MACE-MPA-0 (machine-learned potential) run on hcp Rh [P63/mmc] (remark: without LO-TO splitting) finished: top optical phonon = 222 cm⁻¹
LDA run on cubic Na3PSe4 (remark: without LO-TO splitting) finished: top optical phonon = 407 cm⁻¹
GGA-PBE run on CaSrF4 [R-3m], +3% (0001) biaxial strain, out-of-plane dimension fixed (remark: without LO-TO splitting) finished: top optical phonon = 310 cm⁻¹
PBE+D3(BJ) run on In2SeS [R3m], biaxial ε_∥ = -0.75%, (0001) plane (remark: without LO-TO splitting) finished: top optical phonon = 267 cm⁻¹
revTPSS run on AlSb (remark: without LO-TO splitting) finished: top optical phonon = 311 cm⁻¹ [expt.: highest zone-centre phonon = 319 cm⁻¹ (infrared reststrahlen reflectivity)]
PET-MAD-S 1.6 (machine-learned potential) run on GaInN2 [P3m1], +0.75% [1-100] uniaxial strain (remark: without LO-TO splitting) finished: top optical phonon = 659 cm⁻¹
GGA-PBEsol run on Ca3SiSe [Imma], -2% biaxial strain in the (001) plane (remark: without LO-TO splitting) finished: top optical phonon = 296 cm⁻¹
GGA-PBEsol run on TiThB4 [Cmmm] (remark: without LO-TO splitting) finished: top optical phonon = 851 cm⁻¹
PET-OMat-S (machine-learned potential) run on GeSSe, free-standing 2D crystal, biaxially strained in plane by +3% (remark: without LO-TO splitting) finished: top optical phonon = 336 cm⁻¹
MACE-MPA-0 (machine-learned potential) run on AlInHgTe4 [I-4] (remark: without LO-TO splitting) finished: top optical phonon = 287 cm⁻¹
r²SCAN run on TlScSe2 [R-3m] (remark: without LO-TO splitting) finished: top optical phonon = 266 cm⁻¹
PET-OMat-S (machine-learned potential) run on AlCuMo3Nb3 [Pmm2] (remark: without LO-TO splitting) finished: top optical phonon = 330 cm⁻¹
PET-OMAD-S+D3(BJ) (machine-learned potential) run on calomel (HgCl), fixed HgBr cell (remark: without LO-TO splitting) finished: top optical phonon = 258 cm⁻¹ [expt.: unstrained HgCl (I4/mmm): highest zone-centre phonon = 270 cm⁻¹ (A1g symmetric Hg-Cl stretch, Raman)]
PET-OMAD-S (machine-learned potential) run on Ga3AlP4 [P-43m], biaxial ε_∥ = -3%, (001) plane (remark: without LO-TO splitting) finished: top optical phonon = 444 cm⁻¹
SevenNet-l3i5+D3(BJ) (machine-learned potential) run on Ga4TeSe3 [P3m1] (remark: without LO-TO splitting) finished: top optical phonon = 274 cm⁻¹
MACE-MPA-0 (machine-learned potential) run on Si (remark: without LO-TO splitting) finished: top optical phonon = 424 cm⁻¹ [expt.: highest zone-centre phonon = 520 cm⁻¹ (Raman scattering)]
PET-OMat-S (machine-learned potential) run on MnO [P42/mmc] (remark: not the ground state; without LO-TO splitting) finished: top optical phonon = 550 cm⁻¹ [expt.: MnO (antiferromagnetic, rhombohedrally distorted rocksalt, Fm-3m): highest zone-centre phonon = 292 cm⁻¹ (single crystal, 5 K, far-infrared reflectivity)]
GGA-PBEsol run on Ru3ZrC [Pm-3m] (remark: without LO-TO splitting) finished: top optical phonon = 546 cm⁻¹
PET-OMat-S+D3(BJ) (machine-learned potential) run on ZrHfSe4 [P-3m1] (remark: without LO-TO splitting) finished: top optical phonon = 266 cm⁻¹
SevenNet-l3i5 (machine-learned potential) run on InScO3 [C2/m] (remark: without LO-TO splitting) finished: top optical phonon = 628 cm⁻¹
MEAM (force field) run on TiN, +3.6% (001) biaxial strain, out-of-plane dimension fixed (remark: without LO-TO splitting) finished: top optical phonon = 503 cm⁻¹
vdW-DF run on Li2Mg [Fd-3m] (remark: without LO-TO splitting) finished: top optical phonon = 507 cm⁻¹
MACE-MPA-0 (machine-learned potential) run on fluorite-type NiSi2, -1.5% [110] uniaxial strain (remark: without LO-TO splitting) finished: top optical phonon = 281 cm⁻¹
SevenNet-l3i5 (machine-learned potential) run on Zn3SSeTe [P3m1] (remark: without LO-TO splitting) finished: top optical phonon = 295 cm⁻¹